compound  space group  case  functional  remark  result  lab value
Ba2HfZrO6  Fm-3m  -1.5% uniaxial strain along [110]  DFT-PBE  doubtful  directionally averaged hole effective mass (harmonic mean) 1.209 m0  -
GaAl3N4  C2/m  +2% biaxial strain in the (001) plane  GLLB-SC  -  directionally averaged hole effective mass (harmonic mean) 0.552 m0  -
ordered Ga₀.₅Al₀.₅N  Cm  -  DFT-r2SCAN  -  directionally averaged hole effective mass (harmonic mean) 0.630 m0  -
Mn₂Te₃  R3̄c  -0.8% (0001) biaxial strain  WC  -  magnetic moment 0.00 μB/atom  -
Cd₈Ni₃Ir₃  C2/m  +0.8% (010) biaxial strain  DFT-PBE  -  N(E) within ~0.4 eV of EF 0.765 states/eV per atom; strain energy Es 0.695 meV/atom; average in-plane stress (σxx + σyy)/2 (tensile > 0) 0.992 GPa  -
Sn₈HgAu  C222  -  DFT-PBE  -  maximum first-shell bond length around mercury 3.097 Å  -
Hf₂CaBaO₆  P4mm  ordering with P4mm symmetry, 67% of pairs unlike  MACE-MPA-0 (machine-learned potential)  doubtful: the cell is unstable against strain in DFT  Hill shear modulus 54.33 GPa; aggregate Young's modulus Y (VRH) 144.5 GPa; ν_VRH 0.330; longitudinal sound speed in the polycrystalline material 5.454 km/s; S-wave velocity of the polycrystalline material 2.746 km/s; θD from the mean sound velocity 375.7 K  -
Al₃P₂As  P3m1  -  DFT-PBEsol  without LO-TO splitting  highest-frequency Γ mode without LO–TO splitting 439 1/cm  -
Ni₄NbSrO₈  P4/m  -  DFT-r2SCAN  -  magnetic moment 0.34 μB/atom  -
fcc calcium  -  -2% [001] uniaxial strain  MEAM (force field)  -  strain energy Es 0.565 meV/atom; uniaxial stress (+ tensile, − compressive) -0.200 GPa  -
cubic sodium tungstate  -  under 10 GPa pressure  DFT-PBE  -  length of lattice vector a 8.842 Å; mass per unit volume 5.646 g/cm^3; mean nearest-neighbor separation 1.932 Å; shortest bond length from Na to its first coordination sphere 2.284 Å; maximum first-shell bond length around sodium 2.284 Å; ΔV/V -12.65 %  Na2WO4 (Fd-3m) at ambient pressure: a = 9.13 Å (298 K, time-of-flight neutron powder diffraction)
Ti₂N₂O  Cmc2₁  biaxially strained by +1.5% in the (010) plane, cell otherwise fixed  DFT-PBEsol  doubtful: the k-points may have missed a band edge, or a crossing of bands  average electron effective mass 0.95 m0  -